First-principles data

CsTlTcFCl<sub>5</sub> (space group P4mm) by SCAN+rVV10 (remark: doubtful: it includes the strain energy of another functional's geometry) → enthalpy of formation -1.47 eV atom⁻¹
Rb<sub>4</sub>In<sub>4</sub>Po<sub>3</sub>Te (space group Cm) by r2SCAN meta-GGA → enthalpy of formation -0.75 eV atom⁻¹
Ca<sub>5</sub>Au<sub>4</sub>In (space group P4/mmm) by DFT (PBEsol) → enthalpy of formation -0.69 eV atom⁻¹
ZnAs<sub>2</sub> (zinc diarsenide) (space group P-3m1) by r2SCAN meta-GGA → enthalpy of formation 0.11 eV atom⁻¹; vs expt.: ZnAs2 (P21/c): formation enthalpy = -73.61 kJ/mol (emf of a molten-salt cell)
W<sub>3</sub>MoS<sub>6</sub>Se<sub>2</sub> (space group P3m1) by rVV10 → enthalpy of formation -0.81 eV atom⁻¹
MnPtNi4 (space group C2/m) by r2SCAN meta-GGA (remark: doubtful: it includes the strain energy of another functional's geometry) → enthalpy of formation -0.19 eV atom⁻¹
BeHgCdS<sub>3</sub> (space group Imm2) by DFT (PBEsol) → enthalpy of formation -0.55 eV atom⁻¹
C3H20N4S10 (space group Fmm2) by DFT-LDA (remark: doubtful: it includes the strain energy of another functional's geometry) → enthalpy of formation -0.37 eV atom⁻¹
Mg<sub>2</sub>AlTaO<sub>6</sub> (space group R3) by r2SCAN meta-GGA → enthalpy of formation -3.17 eV atom⁻¹
Ge5SiC4 (space group Cm) by GAM (remark: doubtful: it includes the strain energy of another functional's geometry) → enthalpy of formation 0.74 eV atom⁻¹
Ag<sub>2</sub>Al<sub>2</sub>S<sub>2</sub>TeSe (space group P1), P1 ordering, 58% unlike pairs by r2SCAN meta-GGA → enthalpy of formation -0.66 eV atom⁻¹
Sc<sub>4</sub>C<sub>2</sub>SbAs (space group P-6m2) by TPSS (remark: doubtful: it includes the strain energy of another functional's geometry) → enthalpy of formation -0.93 eV atom⁻¹
MoV<sub>3</sub>S<sub>4</sub>Se<sub>4</sub> (space group P3m1) by PET-OMat-S (machine-learned potential) (remark: doubtful: it includes the strain energy of another functional's geometry) → enthalpy of formation -0.70 eV atom⁻¹
PtPd<sub>6</sub>Au (space group P4/mmm) by HSE06 hybrid DFT (remark: doubtful: it includes the strain energy of another functional's geometry) → enthalpy of formation -0.05 eV atom⁻¹
InSnBi (space group Pnma) by HSE06 hybrid DFT (remark: doubtful: it includes the strain energy of another functional's geometry) → enthalpy of formation 0.11 eV atom⁻¹
CsIrS2 (space group P63/mmc) by HSE06 hybrid DFT → enthalpy of formation -0.81 eV atom⁻¹
Sn<sub>2</sub>VMo<sub>2</sub>Te<sub>10</sub> (space group P-3m1) by rVV10 → enthalpy of formation -0.01 eV atom⁻¹
CsMg<sub>2</sub>Cd<sub>2</sub>As<sub>3</sub> (space group P4mm) by HSE06 hybrid DFT → enthalpy of formation -0.56 eV atom⁻¹
Pt<sub>7</sub>Ag (space group Fm-3m) by BEEF-vdW → enthalpy of formation 0.00 eV atom⁻¹
LiTiPtGa (space group F-43m) by DFT (PBEsol) → enthalpy of formation -0.82 eV atom⁻¹
Lu<sub>6</sub>In<sub>2</sub>N (space group Fm-3m) by DFT (PBEsol) → enthalpy of formation -0.67 eV atom⁻¹
InGaAsSb (space group P4/mmm) by PET-MAD-S 1.6 (machine-learned potential) → enthalpy of formation 0.01 eV atom⁻¹
Y2Zn2In (space group P4/mbm) by PET-OMAD-S (machine-learned potential) → enthalpy of formation -0.48 eV atom⁻¹
ScAl2CNO (space group R-3m) by r2SCAN meta-GGA → enthalpy of formation -1.86 eV atom⁻¹
Ni₂AuTe₆ (space group P3̄1m, trigonal) by DFT (PBEsol) → enthalpy of formation -0.19 eV atom⁻¹
Hf<sub>3</sub>Ir<sub>5</sub> (space group Pbam) by DFT (PBEsol) → enthalpy of formation -0.83 eV atom⁻¹
In2Te3 (space group Imm2) by HSE06+D3(BJ) (remark: doubtful: it includes the strain energy of another functional's geometry) → enthalpy of formation -0.34 eV atom⁻¹; vs expt.: In2Te3 (F-43m): formation enthalpy = -45.8 kcal/mol (298 K)
C10H5ClS3 (space group P-1) by r2SCAN+D3(BJ) → enthalpy of formation 0.05 eV atom⁻¹
Au<sub>2</sub>CuIn (space group Fm-3m) by r2SCAN+SOC (remark: doubtful: it includes the strain energy of another functional's geometry) → enthalpy of formation -0.10 eV atom⁻¹
Li<sub>3</sub>BiTe<sub>4</sub> (space group I4/mmm) by PET-MAD-S 1.6 (machine-learned potential) → enthalpy of formation -0.56 eV atom⁻¹
NbWTe₅ (space group P2₁/m, monoclinic) by TM (remark: doubtful: it includes the strain energy of another functional's geometry) → enthalpy of formation -0.28 eV atom⁻¹
Ba<sub>2</sub>SrIrSe<sub>6</sub> (space group Fm-3m) by TM (remark: doubtful: it includes the strain energy of another functional's geometry) → enthalpy of formation -1.06 eV atom⁻¹